{"compound": "W2TeO9", "space_group": "Cmmm", "system": "sheared by +1.5% between the [100] and [001] axes", "method": "HSE06@PBE", "calculated lowest direct band-gap energy E_dir [eV]": 3.071}
{"compound": "ruthenium monosilicide", "space_group": "P213", "system": "at the lattice parameters of CoSi", "method": "DFT-PBE", "remark": "without LO-TO splitting", "ω_max(Γ) [cm-1]": 559}
{"compound": "CaSc2Sn2", "space_group": "P4mm", "system": "at p = 8 GPa", "method": "DFT-PBEsol", "atomic volume [A^3/atom]": 27.5}
{"compound": "CsKPtF6", "space_group": "F-43m", "system": "+3% strain applied along the [111] axis", "method": "PET-MAD-S 1.6 (machine-learned potential)", "atomic volume [A^3/atom]": 18.6}
{"compound": "rock-salt titanium(IV) carbide", "space_group": "Fm-3m", "method": "DFT-PBEsol", "remark": "without LO-TO splitting", "ω_max(Γ) [cm-1]": 540}
{"compound": "Sn2GeSi", "space_group": "Cm", "system": "-0.8% strain applied along the [100] axis", "method": "GFN1-xTB (tight binding)", "strain energy [meV atom⁻¹]": 0.411, "axial stress under uniaxial loading (tensile positive) [GPa]": -0.566}
{"compound": "CaMg2Bi2", "space_group": "P-3m1", "system": "+0.5% biaxial strain parallel to (0001)", "method": "PBE+D3(BJ)", "mh* (harmonic average over directions) [m₀]": 0.103, "strain energy [meV atom⁻¹]": 0.403, "average in-plane stress (σxx + σyy)/2 (tensile > 0) [GPa]": 0.428, "lab value": "unstrained CaMg2Bi2 (P-3m1): hole mass = 0.46 m_e (single crystal, density-of-states mass from room-temperature Seebeck and Hall data)"}
{"compound": "HfTi3O8", "space_group": "P-42m", "method": "PBE0", "calculated E_gap [eV]": 4.87}
{"compound": "HfSi2C3", "space_group": "P3m1", "method": "HSEsol", "calculated lowest direct band-gap energy E_dir [eV]": 1.218}
{"compound": "CsKGe2Br6", "space_group": "Pm", "system": "-1% strain applied along the [100] axis", "method": "DFT-r2SCAN", "longest Ge bond length in the first coordination shell [Å]": 2.501, "mean ε_trans [%]": 0.331}
{"compound": "Ca2ScCoO5", "space_group": "Ima2", "method": "PBE+U", "a-axis length [Å]": 14.72, "cell length b [Å]": 5.759, "cell length c [Å]": 5.654}
{"compound": "KAg2SbS4", "space_group": "I-42m", "method": "SCAN", "calculated E_gap [eV]": 0.73}
{"compound": "MnGa2S4", "space_group": "I-4", "method": "DFT-PBEsol", "E_form [eV per atom]": -0.64}
{"compound": "Heusler MnAu2Al", "method": "DFT-r2SCAN", "near-Fermi-level density of states (DOS, window half-width ≈ 0.2 eV) [states/eV per atom]": 0.351, "average vF [10⁵ m/s]": 9.412, "spin polarization around the Fermi energy [%]": -29.98, "max. atomic spin moment ms [μ_B]": 3.973}
{"compound": "Ag3Al5", "space_group": "Amm2", "system": "+2.25% strain applied along the [001] axis", "method": "DFT (LDA)", "near-Fermi-level density of states (DOS, window half-width ≈ 0.2 eV) [states/eV per atom]": 0.342}
{"compound": "Al4SbAs3", "space_group": "P-43m", "method": "DFT-PBE", "remark": "without LO-TO splitting", "ω_max(Γ) [cm-1]": 376}
{"compound": "Co2NiSn", "space_group": "F-43m", "method": "DFT (LDA)", "magnetic moment per atom [Bohr magnetons per atom]": 0.54}
{"compound": "L12 PdCu3", "space_group": "Pm-3m", "system": "+1% biaxial strain in the (111) plane", "method": "r2SCAN+SOC", "atomic volume [A^3/atom]": 12.5, "lab value": "unstrained PdCu3 (Pm-3m): volume = 12.56 Å³/atom (diffraction)"}
{"compound": "MnWSb2", "space_group": "P-3m1", "system": "at p = 4.5 GPa", "method": "DFT-PBE", "remark": "doubtful: the k-mesh, or the interpolation on it, may be too coarse", "DOS(EF) [states/eV per atom]": 0.774, "average vF [10⁵ m/s]": 3.063, "spin polarization around the Fermi energy [%]": -40.52}
{"compound": "Li6CoSn2", "space_group": "P-62m", "system": "on the lattice of Li6CoBi2", "method": "DFT (LDA)", "remark": "doubtful", "near-Fermi-level density of states (DOS, window half-width ≈ 0.2 eV) [states/eV per atom]": 0.827}
{"compound": "Hf2CoCu", "space_group": "P4/mmm", "method": "SevenNet-0 (machine-learned potential)", "E_form [eV per atom]": -0.25}
{"compound": "rutile titanium(IV) oxide", "space_group": "P42/mnm", "system": "sheared by +1.5% between the [001] and [100] axes", "method": "DFT-r2SCAN", "mh* (harmonic average over directions) [m₀]": 2.555, "strain energy [meV atom⁻¹]": 0.956, "shear stress component [GPa]": 1.930, "lab value": "unstrained TiO2 (anatase, I41/amd): hole mass = 0.8 m_e (298 K)"}
{"compound": "TaTiN", "space_group": "P4/nmm", "system": "+1% biaxial strain in (100), no Poisson relaxation", "method": "DFT-r2SCAN", "near-Fermi-level density of states (DOS, window half-width ≈ 0.2 eV) [states/eV per atom]": 0.799, "strain energy [meV atom⁻¹]": 4.010, "average in-plane stress (σxx + σyy)/2 (tensile > 0) [GPa]": 4.850}
{"compound": "Li2BiNbO6", "space_group": "R3", "method": "DFT-PBE", "remark": "doubtful: it includes the strain energy of another functional's geometry", "E_form [eV per atom]": -1.85}